First-principles data

ordered scheelite-type Bi3FeMo2O12 | DFT-LDA | cell parameter a 16.662 Å | unit cell dimension b 11.374 Å | c 5.212 Å | lattice angle β 107.94 deg
cobalt boride (CoB) (Pnma) | revPBE+D3 | cell parameter a 5.079 Å | unit cell dimension b 3.029 Å | c 3.878 Å; vs expt.: a = 5.243, b = 3.037, c = 3.948 Å (diffraction, on the paper's own axes)